First-principles data

Calculations on the (111) surface of fluorite-type CoSi2 (Fm-3m) (18.4 Å film) with DFT-LDA yield a work function φ of 5.30 eV. In experiments on CoSi2 (Fm-3m), the work function is 4.77 eV (photoemission in ultrahigh vacuum). Calculations on a (110) slab of cubic Al1 Au1 Ga1 (F4̄3m) (10.6 Å thick film) with r2SCAN+D3(BJ) yield a D(E) averaged from about 0.2 eV below to about 0.2 eV above E_F of 0.316 states/eV per atom. With hybrid DFT (HSE06), we obtain for a (010) slab of monoclinic Ge1 Si1 Sn1 (Cm) (slab thickness 8.3 Å, H-passivated) a calculated lowest direct band-gap energy E_dir of 1.903 eV. Calculations on a (001) slab of valentinite (Sb₂O₃) (5.4 Å thick film) with DFT (PBEsol) yield an E_vac − E_CBM of 5.42 eV. With DFT (PBEsol), we obtain for Bi substituting for Sn in Ba2Sn (Pnma) (1 in 8) (remark: doubtful) a lattice constant a of 8.246 Å. Calculations on a (110) slab of tetragonal WSi₂ (I4/mmm) (11.3 Å thick film) with DFT (PBEsol) (remark: doubtful: it includes the strain energy of another functional's geometry) yield a surface energy per unit area of 2.55 J/m². Calculations on Sb substituting for Ta in TaNbVN3 (P3m1) (1 in 4) with DFT-LDA yield a D(E) averaged from about 0.4 eV below to about 0.4 eV above E_F of 0.104 states/eV per atom. With WC, we obtain for a neutral vacant scandium site (VSc) (site 1 of 2) in monoclinic Al1 In3 N6 Sc2 (Pm) (24 atoms/cell) (remark: doubtful: the moment doesn't fit the electron count, so bands are partly filled on this k-mesh) a total magnetization of the cell of 2.057 Bohr magnetons and a largest on-site spin moment of 0.376 Bohr magnetons. Calculations on rhombohedral Cu1 Ge4 Pd1 (R3̄m) with PET-OMat-S (machine-learned potential) yield a mean atomic volume of 18.0 Å³/atom. Calculations on a (100) slab of orthorhombic O4 Si1 Ti1 (Cmmm) (9.4 Å thick film) with DFT (r2SCAN) (remark: doubtful: it includes the strain energy of another functional's geometry) yield a surface energy per unit area of 1.00 J/m². With PW91, we obtain for orthorhombic Ag3 In1 O2 (Pmma) a D(E) averaged from about 0.4 eV below to about 0.4 eV above E_F of 0.169 states/eV per atom. Calculations on tetragonal C1 N1 Zr2 (P4/mmm) with DFT (PBE) (remark: doubtful: it includes the strain energy of another functional's geometry) yield an alloy formation enthalpy from the Fm3̄m parent compounds ZrN and ZrC of -48.56 meV atom⁻¹.